Relaxed structures from a DFT study of Sr on Mo's site in MoTe2 (P63/mmc)

They can include metastable forms and reference structures, such as a clean host or a free molecule. Learned potentials proposed many of the starting structures, and made any amorphous part.

A periodic cell (Mo37SrTe76, charge -1, net moment 1 μB), relaxed in r2SCAN+rVV10 with forces of up to 0.11 eV/Å left:
114
Lattice="-12.3977 -9.2029 0 -14.1688 6.1353 0 -7.0844 0 -14.1809" pbc="T T T"
Te -9.137 0.859 -12.55
Te -19.485 -4.789 -12.548
Te -31.6 -2.202 -12.543
Te -28.211 -2.093 -12.463
Te -10.733 -2.123 -12.466
Te -21.267 -1.907 -12.464
Te -17.696 -1.925 -12.474
Te -15.937 1.029 -12.451
Te -12.504 0.977 -12.472
Te -17.609 4.028 -12.469
Te -22.952 -5.152 -12.378
Te -16 -5.152 -12.379
Te -26.504 -5.125 -12.434
Te -24.743 -2.051 -12.438
Te -14.21 -2.083 -12.436
Te -26.595 0.988 -12.439
Te -23.046 1.073 -12.442
Te -19.493 1.084 -12.433
Te -21.259 4.164 -12.379
Mo -15.757 -7.265 -10.634
Sr -19.487 -7.153 -10.636
Mo -28.272 -4.122 -10.634
Mo -24.748 -4.093 -10.634
Mo -14.184 -4.119 -10.634
Mo -21.248 -3.874 -10.635
Mo -17.71 -3.879 -10.635
Mo -26.507 -1.053 -10.634
Mo -9.039 -1.12 -10.636
Mo -23.02 -0.951 -10.635
Mo -19.47 -0.953 -10.636
Mo -15.943 -0.992 -10.636
Mo -12.457 -1.05 -10.636
Mo -10.795 1.933 -10.634
Mo -24.848 2.022 -10.634
Mo -17.681 2.04 -10.636
Mo -14.187 2.033 -10.635
Mo -21.277 2.079 -10.636
Mo -19.305 5.011 -10.635
Te -22.952 -5.15 -8.892
Te -15.998 -5.152 -8.89
Te -21.258 4.164 -8.892
Te -12.425 -5.148 -8.829
Te -28.212 -2.093 -8.806
Te -24.742 -2.051 -8.831
Te -14.209 -2.081 -8.835
Te -10.732 -2.122 -8.804
Te -21.266 -1.907 -8.805
Te -17.696 -1.924 -8.798
Te -15.939 1.028 -8.822
Te -12.504 0.976 -8.799
Te -23.044 1.073 -8.827
Te -19.492 1.084 -8.838
Te -17.608 4.027 -8.801
Te -14.106 4.077 -8.834
Te -17.433 -8.338 -8.727
Te -19.484 -4.789 -8.723
Te -9.135 0.859 -8.721
Te -19.482 -7.157 -5.364
Te -15.928 -7.155 -5.342
Te -12.397 -7.158 -5.322
Te -24.795 -4.087 -5.34
Te -21.263 -4.084 -5.347
Te -17.702 -4.085 -5.35
Te -14.167 -4.091 -5.339
Te -10.634 -4.094 -5.335
Te -23.03 -1.024 -5.335
Te -19.482 -1.021 -5.343
Te -15.936 -1.02 -5.339
Te -12.399 -1.025 -5.34
Te -8.855 -1.033 -5.347
Te -5.314 -1.033 -5.347
Te -21.255 2.044 -5.347
Te -17.712 2.043 -5.34
Te -14.172 2.047 -5.341
Te -10.635 2.05 -5.349
Te -15.94 5.115 -5.336
Mo -19.482 -5.109 -3.563
Mo -8.858 1.021 -3.563
Mo -5.314 1.021 -3.561
Mo -14.171 -8.182 -3.53
Mo -23.028 -5.113 -3.544
Mo -15.941 -5.109 -3.546
Mo -12.401 -5.11 -3.529
Mo -8.854 -5.111 -3.546
Mo -7.085 -2.051 -3.545
Mo -24.794 -2.048 -3.529
Mo -21.254 -2.043 -3.545
Mo -17.71 -2.044 -3.547
Mo -14.171 -2.046 -3.543
Mo -10.627 -2.045 -3.544
Mo -19.486 1.023 -3.546
Mo -15.94 1.024 -3.543
Mo -12.402 1.024 -3.546
Mo -17.712 4.087 -3.545
Mo -14.169 4.089 -3.545
Te -21.249 -4.093 -1.755
Te -17.714 -4.092 -1.752
Te -19.48 -1.021 -1.751
Te -8.852 -1.018 -1.756
Te -5.315 -1.02 -1.753
Te -10.623 2.04 -1.756
Te -7.086 2.047 -1.769
Te -15.952 -7.154 -1.749
Te -12.398 -7.159 -1.728
Te -24.796 -4.1 -1.741
Te -14.177 -4.087 -1.74
Te -10.618 -4.087 -1.743
Te -7.086 -4.093 -1.743
Te -23.018 -1.017 -1.743
Te -15.942 -1.02 -1.748
Te -12.398 -1.021 -1.748
Te -17.714 2.043 -1.75
Te -14.169 2.047 -1.744
Te -15.94 5.104 -1.742

A periodic cell (Mo37SrTe76, charge +1, net moment 1 μB), relaxed in r2SCAN+rVV10:
114
Lattice="-12.3977 -9.2029 0 -14.1688 6.1353 0 -7.0844 0 -14.1809" pbc="T T T"
Te -19.466 -4.75 -12.533
Te -31.528 -2.224 -12.525
Te -28.176 -2.096 -12.462
Te -10.733 -2.135 -12.472
Te -17.678 -1.913 -12.461
Te -9.155 0.84 -12.535
Te -12.493 0.974 -12.462
Te -17.568 4.015 -12.482
Te -15.993 -5.152 -12.356
Te -26.484 -5.123 -12.422
Te -22.943 -5.141 -12.378
Te -14.198 -2.083 -12.42
Te -24.724 -2.042 -12.424
Te -21.251 -1.895 -12.45
Te -26.578 0.995 -12.421
Te -15.924 1.03 -12.428
Te -23.017 1.082 -12.431
Te -19.477 1.092 -12.419
Te -21.235 4.194 -12.366
Sr -19.464 -7.16 -10.677
Mo -15.705 -7.267 -10.613
Mo -28.262 -4.122 -10.621
Mo -24.728 -4.083 -10.62
Mo -14.173 -4.117 -10.617
Mo -21.242 -3.876 -10.625
Mo -17.701 -3.862 -10.608
Mo -12.434 -1.057 -10.62
Mo -9.052 -1.137 -10.628
Mo -26.493 -1.045 -10.617
Mo -15.928 -0.996 -10.615
Mo -23.007 -0.94 -10.618
Mo -19.452 -0.943 -10.618
Mo -24.814 2.03 -10.617
Mo -14.167 2.035 -10.62
Mo -10.794 1.959 -10.62
Mo -21.256 2.1 -10.621
Mo -17.676 2.061 -10.618
Mo -19.247 4.986 -10.629
Te -15.988 -5.154 -8.873
Te -22.939 -5.141 -8.869
Te -7.066 -1.939 -8.884
Te -17.397 -8.341 -8.754
Te -12.403 -5.14 -8.813
Te -28.177 -2.099 -8.777
Te -14.192 -2.079 -8.815
Te -10.725 -2.126 -8.772
Te -24.722 -2.044 -8.812
Te -21.25 -1.904 -8.789
Te -17.68 -1.908 -8.769
Te -15.924 1.034 -8.808
Te -12.487 0.976 -8.781
Te -23.015 1.084 -8.806
Te -19.479 1.096 -8.819
Te -17.574 4.024 -8.761
Te -14.084 4.08 -8.82
Te -19.467 -4.8 -8.746
Te -9.117 0.862 -8.749
Te -19.48 -7.159 -5.369
Te -17.702 -4.083 -5.352
Te -10.636 2.048 -5.351
Te -15.924 -7.162 -5.342
Te -12.393 -7.159 -5.318
Te -24.795 -4.084 -5.336
Te -21.259 -4.082 -5.35
Te -14.163 -4.093 -5.336
Te -10.631 -4.097 -5.331
Te -23.031 -1.022 -5.331
Te -19.483 -1.019 -5.343
Te -15.934 -1.018 -5.339
Te -12.398 -1.023 -5.338
Te -8.857 -1.033 -5.35
Te -5.309 -1.033 -5.348
Te -21.255 2.044 -5.347
Te -17.71 2.041 -5.338
Te -14.17 2.05 -5.338
Te -15.935 5.113 -5.331
Mo -23.023 -5.113 -3.551
Mo -19.478 -5.109 -3.568
Mo -15.94 -5.111 -3.553
Mo -17.707 -2.043 -3.551
Mo -7.084 -2.05 -3.55
Mo -8.855 1.022 -3.568
Mo -5.313 1.02 -3.564
Mo -14.168 -8.183 -3.529
Mo -12.397 -5.112 -3.528
Mo -8.849 -5.11 -3.544
Mo -24.791 -2.046 -3.524
Mo -21.25 -2.042 -3.547
Mo -14.169 -2.044 -3.545
Mo -10.625 -2.045 -3.546
Mo -19.485 1.025 -3.547
Mo -15.937 1.024 -3.542
Mo -12.4 1.025 -3.546
Mo -17.71 4.086 -3.545
Mo -14.164 4.088 -3.54
Te -15.954 -7.154 -1.755
Te -21.244 -4.095 -1.76
Te -17.713 -4.092 -1.758
Te -19.476 -1.021 -1.753
Te -8.851 -1.015 -1.76
Te -5.315 -1.019 -1.759
Te -17.713 2.042 -1.75
Te -10.619 2.039 -1.761
Te -7.085 2.049 -1.773
Te -12.397 -7.159 -1.725
Te -24.787 -4.103 -1.742
Te -14.18 -4.087 -1.745
Te -10.616 -4.085 -1.744
Te -7.083 -4.089 -1.745
Te -23.011 -1.017 -1.742
Te -15.941 -1.022 -1.749
Te -12.396 -1.021 -1.749
Te -14.166 2.047 -1.742
Te -15.942 5.102 -1.742

A periodic cell (Mo37SrTe76, charge -4), relaxed in r2SCAN+rVV10:
114
Lattice="-12.3977 -9.2029 0 -14.1688 6.1353 0 -7.0844 0 -14.1809" pbc="T T T"
Te -19.487 -4.827 -12.562
Te -31.628 -2.188 -12.567
Te -9.11 0.873 -12.565
Te -28.241 -2.093 -12.454
Te -17.713 -1.95 -12.455
Te -15.941 1.024 -12.452
Te -12.48 0.977 -12.458
Te -16.005 -5.154 -12.376
Te -26.511 -5.135 -12.433
Te -22.96 -5.149 -12.379
Te -24.748 -2.056 -12.432
Te -14.215 -2.084 -12.433
Te -10.712 -2.108 -12.448
Te -21.266 -1.941 -12.449
Te -26.601 0.984 -12.434
Te -23.044 1.067 -12.431
Te -19.493 1.078 -12.431
Te -17.632 4.042 -12.448
Te -21.259 4.155 -12.382
Sr -19.481 -7.163 -10.637
Mo -15.788 -7.25 -10.637
Mo -28.271 -4.124 -10.636
Mo -24.759 -4.1 -10.636
Mo -14.193 -4.118 -10.635
Mo -21.254 -3.923 -10.636
Mo -17.716 -3.921 -10.635
Mo -26.516 -1.064 -10.635
Mo -12.459 -1.057 -10.637
Mo -8.996 -1.111 -10.637
Mo -23.019 -0.96 -10.633
Mo -19.482 -0.954 -10.635
Mo -15.948 -0.986 -10.638
Mo -24.858 2.015 -10.634
Mo -17.678 2.029 -10.637
Mo -14.196 2.02 -10.637
Mo -10.774 1.96 -10.637
Mo -21.266 2.077 -10.635
Mo -19.349 5.028 -10.637
Te -16.005 -5.156 -8.897
Te -22.96 -5.149 -8.893
Te -21.258 4.156 -8.89
Te -12.433 -5.153 -8.836
Te -28.242 -2.093 -8.818
Te -24.75 -2.058 -8.837
Te -14.215 -2.082 -8.841
Te -10.712 -2.106 -8.823
Te -17.709 -1.951 -8.817
Te -21.263 -1.944 -8.819
Te -15.941 1.023 -8.824
Te -12.48 0.978 -8.817
Te -23.043 1.067 -8.837
Te -19.492 1.078 -8.84
Te -17.633 4.042 -8.825
Te -14.114 4.066 -8.839
Te -17.46 -8.325 -8.707
Te -19.484 -4.826 -8.71
Te -9.109 0.875 -8.708
Te -19.481 -7.157 -5.362
Te -17.702 -4.086 -5.352
Te -8.854 -1.033 -5.35
Te -10.632 2.052 -5.352
Te -15.929 -7.154 -5.345
Te -12.396 -7.158 -5.327
Te -24.794 -4.086 -5.344
Te -21.262 -4.084 -5.348
Te -14.166 -4.09 -5.343
Te -10.633 -4.094 -5.34
Te -23.028 -1.023 -5.338
Te -19.482 -1.021 -5.346
Te -15.937 -1.021 -5.34
Te -12.399 -1.026 -5.346
Te -5.314 -1.031 -5.349
Te -21.254 2.045 -5.349
Te -17.713 2.044 -5.341
Te -14.171 2.048 -5.345
Te -15.94 5.115 -5.341
Mo -19.48 -5.106 -3.559
Mo -8.858 1.02 -3.562
Mo -5.311 1.021 -3.558
Mo -14.171 -8.183 -3.532
Mo -23.027 -5.11 -3.541
Mo -15.94 -5.108 -3.544
Mo -12.399 -5.109 -3.531
Mo -8.854 -5.111 -3.547
Mo -7.083 -2.05 -3.542
Mo -24.792 -2.048 -3.531
Mo -21.253 -2.042 -3.543
Mo -17.71 -2.045 -3.545
Mo -14.169 -2.046 -3.541
Mo -10.627 -2.045 -3.545
Mo -19.485 1.022 -3.544
Mo -15.94 1.025 -3.543
Mo -12.4 1.024 -3.549
Mo -17.712 4.09 -3.544
Mo -14.168 4.089 -3.547
Te -8.854 -1.019 -1.753
Te -10.623 2.041 -1.754
Te -7.085 2.047 -1.765
Te -15.95 -7.153 -1.746
Te -12.397 -7.158 -1.728
Te -24.797 -4.097 -1.736
Te -21.247 -4.091 -1.747
Te -17.712 -4.092 -1.744
Te -14.174 -4.087 -1.736
Te -10.618 -4.087 -1.74
Te -7.085 -4.093 -1.74
Te -23.018 -1.017 -1.739
Te -19.478 -1.023 -1.746
Te -15.941 -1.019 -1.745
Te -12.397 -1.019 -1.744
Te -5.314 -1.02 -1.746
Te -17.713 2.044 -1.746
Te -14.167 2.047 -1.741
Te -15.939 5.104 -1.74

A periodic cell (Mo37SrTe76, charge -3, net moment 1 μB), relaxed in r2SCAN+rVV10:
114
Lattice="-12.3977 -9.2029 0 -14.1688 6.1353 0 -7.0844 0 -14.1809" pbc="T T T"
Te -19.483 -4.799 -12.553
Te -31.611 -2.191 -12.552
Te -9.096 0.883 -12.564
Te -28.202 -2.099 -12.471
Te -21.26 -1.917 -12.451
Te -17.701 -1.914 -12.48
Te -12.469 0.982 -12.465
Te -17.616 4.041 -12.453
Te -16.021 -5.161 -12.356
Te -26.498 -5.133 -12.433
Te -22.958 -5.138 -12.385
Te -14.209 -2.083 -12.432
Te -10.709 -2.101 -12.448
Te -24.736 -2.045 -12.431
Te -26.598 0.994 -12.438
Te -15.924 1.028 -12.45
Te -23.04 1.081 -12.436
Te -19.484 1.092 -12.429
Te -21.252 4.156 -12.388
Mo -15.748 -7.299 -10.635
Sr -19.468 -7.144 -10.636
Mo -28.258 -4.116 -10.635
Mo -24.75 -4.09 -10.636
Mo -14.185 -4.119 -10.634
Mo -21.257 -3.903 -10.637
Mo -17.737 -3.854 -10.635
Mo -8.988 -1.11 -10.636
Mo -26.51 -1.049 -10.635
Mo -15.945 -0.991 -10.636
Mo -12.453 -1.046 -10.635
Mo -23.01 -0.94 -10.635
Mo -19.464 -0.943 -10.635
Mo -24.855 2.02 -10.633
Mo -17.661 2.039 -10.635
Mo -14.176 2.02 -10.635
Mo -10.772 1.967 -10.636
Mo -21.265 2.087 -10.635
Mo -19.338 5.021 -10.636
Te -16.021 -5.162 -8.914
Te -22.957 -5.138 -8.888
Te -21.25 4.156 -8.883
Te -12.429 -5.143 -8.83
Te -28.201 -2.099 -8.8
Te -14.208 -2.08 -8.838
Te -10.708 -2.1 -8.821
Te -24.736 -2.046 -8.839
Te -21.259 -1.92 -8.82
Te -17.7 -1.914 -8.792
Te -15.924 1.027 -8.822
Te -12.468 0.984 -8.806
Te -23.039 1.08 -8.833
Te -19.484 1.091 -8.841
Te -17.616 4.041 -8.818
Te -14.1 4.07 -8.838
Te -17.442 -8.327 -8.719
Te -19.483 -4.799 -8.719
Te -9.097 0.885 -8.706
Te -19.48 -7.156 -5.362
Te -17.702 -4.085 -5.35
Te -15.929 -7.154 -5.344
Te -12.395 -7.157 -5.325
Te -24.794 -4.086 -5.343
Te -21.262 -4.085 -5.347
Te -14.168 -4.09 -5.342
Te -10.632 -4.092 -5.339
Te -23.027 -1.024 -5.338
Te -19.481 -1.02 -5.343
Te -15.936 -1.02 -5.339
Te -12.398 -1.024 -5.344
Te -8.852 -1.033 -5.348
Te -5.314 -1.032 -5.347
Te -21.254 2.044 -5.348
Te -17.712 2.044 -5.34
Te -14.17 2.047 -5.344
Te -10.632 2.053 -5.349
Te -15.941 5.115 -5.34
Mo -19.48 -5.107 -3.559
Mo -8.856 1.021 -3.562
Mo -5.312 1.021 -3.558
Mo -14.171 -8.182 -3.531
Mo -23.028 -5.111 -3.541
Mo -15.941 -5.108 -3.545
Mo -12.4 -5.108 -3.531
Mo -8.854 -5.111 -3.547
Mo -7.084 -2.052 -3.542
Mo -24.792 -2.048 -3.531
Mo -21.252 -2.042 -3.544
Mo -17.709 -2.044 -3.545
Mo -14.169 -2.045 -3.542
Mo -10.626 -2.044 -3.545
Mo -19.485 1.023 -3.544
Mo -15.939 1.026 -3.543
Mo -12.4 1.024 -3.548
Mo -17.712 4.089 -3.544
Mo -14.168 4.089 -3.547
Te -8.852 -1.018 -1.754
Te -10.622 2.04 -1.754
Te -7.084 2.047 -1.765
Te -15.95 -7.152 -1.747
Te -12.397 -7.157 -1.729
Te -24.798 -4.098 -1.738
Te -21.248 -4.092 -1.75
Te -17.712 -4.091 -1.745
Te -14.176 -4.087 -1.739
Te -10.618 -4.087 -1.742
Te -7.087 -4.094 -1.741
Te -23.017 -1.017 -1.741
Te -19.478 -1.022 -1.748
Te -15.94 -1.019 -1.746
Te -12.397 -1.019 -1.746
Te -5.314 -1.02 -1.748
Te -17.712 2.045 -1.747
Te -14.167 2.047 -1.743
Te -15.938 5.104 -1.741

A periodic cell (Mo17SrTe36, charge -1, net moment 1 μB), relaxed in HSE06:
54
Lattice="10.6266 0 0 5.3133 9.2029 0 0 0 14.1809" pbc="T T T"
Te 2.024 0.875 1.62
Te 8.638 0.898 1.636
Te 10.63 4.392 1.625
Te 5.336 0.994 1.664
Te 8.904 7.186 1.723
Te 12.378 7.199 1.665
Te 3.474 4.053 1.82
Te 7.103 4.069 1.822
Te 5.3 7.188 1.827
Mo 3.706 1.936 3.542
Mo 6.944 1.946 3.542
Sr 10.658 2.063 3.541
Mo 5.276 5.089 3.542
Mo 8.855 5.249 3.543
Mo 12.389 5.31 3.543
Mo 7.207 8.111 3.542
Mo 14.005 8.109 3.543
Mo 10.669 8.208 3.542
Te 3.474 4.052 5.265
Te 7.103 4.068 5.262
Te 5.301 7.188 5.259
Te 8.639 0.898 5.448
Te 5.337 0.993 5.421
Te 8.904 7.185 5.362
Te 12.379 7.197 5.421
Te 2.024 0.875 5.461
Te 10.629 4.388 5.462
Te 5.311 5.112 8.85
Te 3.545 2.047 8.863
Te 7.082 2.047 8.863
Te 10.627 2.046 8.858
Te 8.848 5.112 8.86
Te 12.401 5.114 8.861
Te 7.08 8.175 8.861
Te 10.622 8.18 8.862
Te 14.17 8.18 8.86
Mo 1.776 1.024 10.632
Mo 5.317 1.026 10.633
Mo 8.861 1.028 10.632
Mo 3.551 4.097 10.632
Mo 7.079 4.097 10.632
Mo 10.629 4.097 10.631
Mo 5.315 7.152 10.632
Mo 8.855 7.159 10.632
Mo 12.402 7.162 10.63
Te 3.544 2.047 12.403
Te 7.085 2.047 12.403
Te 10.627 2.046 12.405
Te 5.312 5.111 12.413
Te 8.848 5.112 12.402
Te 12.402 5.114 12.4
Te 7.08 8.174 12.403
Te 10.624 8.177 12.402
Te 14.169 8.178 12.401

A periodic cell (Mo17SrTe36, charge -2, net moment 2 μB), relaxed in HSE06:
54
Lattice="10.6266 0 0 5.3133 9.2029 0 0 0 14.1809" pbc="T T T"
Te 2.005 0.883 1.622
Te 8.657 0.904 1.637
Te 10.619 4.381 1.611
Te 5.336 0.987 1.684
Te 8.892 7.179 1.706
Te 12.378 7.193 1.694
Te 7.108 4.069 1.815
Te 5.309 7.191 1.818
Te 3.483 4.057 1.853
Mo 3.678 1.902 3.542
Mo 6.973 1.966 3.542
Sr 10.649 2.09 3.541
Mo 5.315 5.117 3.542
Mo 8.844 5.26 3.543
Mo 12.343 5.294 3.542
Mo 7.211 8.108 3.542
Mo 14.047 8.129 3.543
Mo 10.644 8.19 3.542
Te 3.484 4.057 5.231
Te 7.108 4.068 5.268
Te 5.31 7.191 5.268
Te 8.658 0.903 5.447
Te 5.336 0.985 5.4
Te 8.892 7.178 5.378
Te 12.378 7.191 5.391
Te 2.006 0.883 5.458
Te 10.618 4.377 5.475
Te 5.311 5.112 8.848
Te 3.546 2.047 8.86
Te 7.082 2.046 8.861
Te 10.628 2.045 8.857
Te 8.849 5.111 8.859
Te 12.401 5.113 8.857
Te 7.081 8.175 8.859
Te 10.623 8.18 8.858
Te 14.169 8.179 8.857
Mo 1.778 1.024 10.632
Mo 5.317 1.025 10.634
Mo 8.86 1.026 10.632
Mo 3.551 4.096 10.632
Mo 7.079 4.097 10.632
Mo 10.63 4.098 10.631
Mo 5.315 7.153 10.631
Mo 8.856 7.159 10.631
Mo 12.401 7.161 10.631
Te 3.544 2.046 12.407
Te 7.084 2.046 12.406
Te 10.628 2.045 12.407
Te 5.311 5.111 12.415
Te 8.849 5.111 12.404
Te 12.402 5.113 12.404
Te 7.081 8.174 12.405
Te 10.625 8.176 12.405
Te 14.168 8.177 12.403

A periodic cell (Mo17SrTe36, charge -3, net moment 1 μB), relaxed in HSE06:
54
Lattice="10.6266 0 0 5.3133 9.2029 0 0 0 14.1809" pbc="T T T"
Te 1.991 0.889 1.615
Te 8.664 0.913 1.595
Te 10.621 4.36 1.617
Te 5.339 0.99 1.682
Te 8.891 7.187 1.715
Te 12.383 7.206 1.69
Te 7.114 4.075 1.824
Te 5.315 7.187 1.823
Te 3.474 4.051 1.862
Mo 3.671 1.887 3.542
Mo 6.974 1.953 3.539
Sr 10.625 2.048 3.541
Mo 5.309 5.109 3.542
Mo 8.867 5.254 3.541
Mo 12.328 5.301 3.542
Mo 7.202 8.121 3.543
Mo 14.047 8.131 3.545
Mo 10.654 8.204 3.542
Te 3.474 4.051 5.222
Te 7.115 4.074 5.256
Te 5.316 7.186 5.265
Te 5.342 0.989 5.401
Te 8.892 7.184 5.369
Te 12.382 7.203 5.395
Te 1.993 0.889 5.467
Te 8.665 0.912 5.489
Te 10.62 4.357 5.468
Te 5.311 5.111 8.844
Te 3.546 2.047 8.858
Te 7.083 2.047 8.859
Te 10.629 2.047 8.857
Te 8.848 5.113 8.856
Te 12.401 5.115 8.854
Te 7.08 8.175 8.857
Te 10.623 8.181 8.856
Te 14.172 8.181 8.854
Mo 1.78 1.023 10.632
Mo 5.318 1.026 10.634
Mo 8.861 1.027 10.632
Mo 3.551 4.097 10.632
Mo 7.078 4.097 10.632
Mo 10.63 4.101 10.633
Mo 5.315 7.151 10.632
Mo 8.855 7.159 10.632
Mo 12.402 7.162 10.63
Te 3.545 2.047 12.409
Te 7.086 2.046 12.41
Te 10.629 2.047 12.408
Te 5.311 5.111 12.419
Te 8.848 5.113 12.407
Te 12.402 5.116 12.407
Te 7.08 8.175 12.408
Te 10.625 8.176 12.408
Te 14.171 8.178 12.406

A periodic cell (Mo17SrTe36, charge -1, net moment 3 μB), relaxed in HSE06:
54
Lattice="10.6266 0 0 5.3133 9.2029 0 0 0 14.1809" pbc="T T T"
Te 2.003 0.879 1.625
Te 8.642 0.901 1.617
Te 10.62 4.377 1.632
Te 5.323 0.995 1.705
Te 8.895 7.185 1.708
Te 12.38 7.19 1.703
Te 3.498 4.066 1.823
Te 7.112 4.078 1.814
Te 5.313 7.192 1.821
Mo 3.647 1.946 3.544
Mo 6.982 1.967 3.539
Sr 10.628 2.047 3.541
Mo 5.306 5.108 3.543
Mo 8.862 5.251 3.542
Mo 12.367 5.256 3.542
Mo 7.21 8.119 3.543
Mo 14.045 8.13 3.547
Mo 10.641 8.188 3.543
Te 3.499 4.066 5.263
Te 7.112 4.075 5.268
Te 5.315 7.191 5.269
Te 5.33 0.994 5.379
Te 8.897 7.181 5.377
Te 12.377 7.184 5.383
Te 2.006 0.878 5.455
Te 8.644 0.899 5.467
Te 10.619 4.37 5.456
Te 3.545 2.046 8.861
Te 7.082 2.047 8.862
Te 10.628 2.046 8.858
Te 5.311 5.112 8.851
Te 8.85 5.113 8.86
Te 12.401 5.114 8.86
Te 7.082 8.176 8.862
Te 10.625 8.18 8.859
Te 14.17 8.179 8.861
Mo 1.777 1.025 10.632
Mo 5.317 1.025 10.632
Mo 8.861 1.028 10.632
Mo 3.551 4.096 10.631
Mo 7.08 4.098 10.632
Mo 10.63 4.097 10.631
Mo 5.316 7.153 10.631
Mo 8.858 7.161 10.632
Mo 12.401 7.162 10.631
Te 3.545 2.046 12.404
Te 7.083 2.047 12.403
Te 10.628 2.047 12.405
Te 5.311 5.112 12.412
Te 8.851 5.113 12.401
Te 12.401 5.114 12.402
Te 7.082 8.175 12.403
Te 10.625 8.179 12.404
Te 14.17 8.178 12.401

A periodic cell (Mo17SrTe36, charge +1, net moment 1 μB), relaxed in HSE06:
54
Lattice="10.6266 0 0 5.3133 9.2029 0 0 0 14.1809" pbc="T T T"
Te 2.084 0.816 1.646
Te 8.613 0.879 1.62
Te 5.357 0.993 1.679
Te 10.607 4.484 1.661
Te 8.926 7.197 1.698
Te 12.383 7.216 1.676
Te 7.083 4.072 1.844
Te 3.443 4.033 1.856
Te 5.295 7.169 1.858
Sr 10.645 2.055 3.466
Mo 3.728 1.907 3.578
Mo 6.947 1.954 3.57
Mo 5.262 5.073 3.573
Mo 8.82 5.266 3.573
Mo 12.374 5.344 3.581
Mo 7.219 8.075 3.567
Mo 14.005 8.11 3.569
Mo 10.669 8.207 3.564
Te 3.456 4.04 5.294
Te 7.087 4.07 5.299
Te 5.298 7.176 5.284
Te 2.013 0.871 5.426
Te 8.684 0.923 5.446
Te 10.615 4.381 5.432
Te 8.919 7.193 5.429
Te 5.365 0.988 5.457
Te 12.384 7.224 5.463
Te 3.542 2.043 8.848
Te 7.085 2.048 8.85
Te 10.626 2.045 8.844
Te 5.308 5.111 8.836
Te 8.851 5.113 8.849
Te 12.393 5.114 8.847
Te 7.08 8.179 8.848
Te 14.174 8.182 8.846
Te 10.625 8.184 8.853
Mo 1.774 1.026 10.616
Mo 5.319 1.029 10.616
Mo 8.863 1.029 10.616
Mo 3.549 4.096 10.61
Mo 7.079 4.099 10.611
Mo 10.629 4.093 10.614
Mo 5.316 7.15 10.612
Mo 8.857 7.162 10.614
Mo 12.405 7.163 10.612
Te 3.543 2.045 12.382
Te 10.627 2.045 12.39
Te 7.086 2.05 12.383
Te 5.309 5.108 12.39
Te 8.848 5.11 12.38
Te 12.401 5.113 12.379
Te 7.079 8.173 12.381
Te 10.629 8.178 12.381
Te 14.173 8.175 12.38

A periodic cell (Mo17SrTe36, charge -1, net moment 1 μB), relaxed in DD-RSH-CAM:
54
Lattice="10.6266 0 0 5.3133 9.2029 0 0 0 14.1809" pbc="T T T"
Te 2.024 0.876 1.609
Te 8.644 0.901 1.628
Te 10.63 4.393 1.614
Te 5.338 0.994 1.655
Te 8.903 7.186 1.718
Te 12.378 7.2 1.657
Te 3.472 4.052 1.815
Te 7.103 4.067 1.818
Te 5.298 7.189 1.824
Mo 3.706 1.932 3.542
Mo 6.946 1.942 3.542
Sr 10.664 2.066 3.541
Mo 5.275 5.088 3.542
Mo 8.856 5.247 3.543
Mo 12.387 5.312 3.543
Mo 7.206 8.113 3.542
Mo 14.001 8.113 3.543
Mo 10.67 8.209 3.542
Te 3.473 4.051 5.269
Te 7.102 4.066 5.265
Te 5.299 7.189 5.262
Te 5.338 0.993 5.429
Te 8.904 7.184 5.367
Te 12.379 7.198 5.429
Te 2.025 0.875 5.471
Te 8.645 0.901 5.456
Te 10.63 4.388 5.473
Te 5.311 5.112 8.845
Te 3.545 2.047 8.86
Te 7.082 2.047 8.859
Te 10.627 2.045 8.854
Te 8.847 5.112 8.856
Te 12.401 5.113 8.857
Te 7.079 8.174 8.857
Te 10.622 8.18 8.858
Te 14.17 8.18 8.856
Mo 1.776 1.024 10.632
Mo 5.317 1.027 10.634
Mo 8.861 1.028 10.632
Mo 3.552 4.097 10.632
Mo 7.079 4.097 10.632
Mo 10.629 4.097 10.631
Mo 5.315 7.152 10.632
Mo 8.854 7.159 10.632
Mo 12.402 7.162 10.63
Te 3.543 2.047 12.407
Te 7.084 2.046 12.408
Te 10.627 2.046 12.41
Te 5.312 5.111 12.419
Te 8.848 5.111 12.406
Te 12.402 5.114 12.404
Te 7.08 8.174 12.407
Te 10.623 8.176 12.405
Te 14.169 8.178 12.405

A periodic cell (Mo17SrTe36, charge -2, net moment 2 μB), relaxed in DD-RSH-CAM:
54
Lattice="10.6266 0 0 5.3133 9.2029 0 0 0 14.1809" pbc="T T T"
Te 2.003 0.883 1.613
Te 8.662 0.905 1.622
Te 10.618 4.38 1.604
Te 5.337 0.987 1.677
Te 8.893 7.179 1.698
Te 12.379 7.194 1.687
Te 7.107 4.069 1.813
Te 5.31 7.194 1.815
Te 3.481 4.056 1.851
Mo 3.676 1.897 3.542
Mo 6.978 1.96 3.542
Sr 10.648 2.088 3.541
Mo 5.312 5.12 3.542
Mo 8.846 5.262 3.543
Mo 12.34 5.295 3.543
Mo 7.214 8.109 3.542
Mo 14.044 8.133 3.543
Mo 10.645 8.189 3.542
Te 3.482 4.055 5.233
Te 7.107 4.068 5.27
Te 5.311 7.194 5.27
Te 5.338 0.985 5.408
Te 8.893 7.178 5.386
Te 12.379 7.192 5.398
Te 2.003 0.882 5.467
Te 8.663 0.905 5.463
Te 10.617 4.375 5.482
Te 5.31 5.112 8.844
Te 3.546 2.047 8.856
Te 7.082 2.047 8.857
Te 10.628 2.045 8.854
Te 8.849 5.111 8.855
Te 12.401 5.113 8.853
Te 7.081 8.175 8.855
Te 10.623 8.18 8.855
Te 14.168 8.179 8.853
Mo 1.779 1.024 10.632
Mo 5.317 1.026 10.634
Mo 8.86 1.026 10.632
Mo 3.551 4.096 10.632
Mo 7.079 4.097 10.632
Mo 10.63 4.098 10.632
Mo 5.315 7.152 10.631
Mo 8.855 7.158 10.631
Mo 12.401 7.161 10.631
Te 3.544 2.046 12.411
Te 7.084 2.046 12.41
Te 10.628 2.045 12.41
Te 5.311 5.111 12.421
Te 8.849 5.111 12.408
Te 12.402 5.113 12.408
Te 7.081 8.174 12.409
Te 10.624 8.176 12.409
Te 14.168 8.177 12.407
